Calculated properties

According to r2SCAN, As3 Fe1 K1 O9 [R3] has a largest spin moment on one atom of 3.710 μB.

In experiments on BaMnO3 (P63/mmc), the ordered moment is 1.31 μB (for Mn, 1.7 K, neutron powder diffraction). At the PBEsol level, 2H-BaMnO$_3$ [P6$_3$/mmc] (spins ferromagnetic) shows a largest spin moment on one atom of 2.685 μB.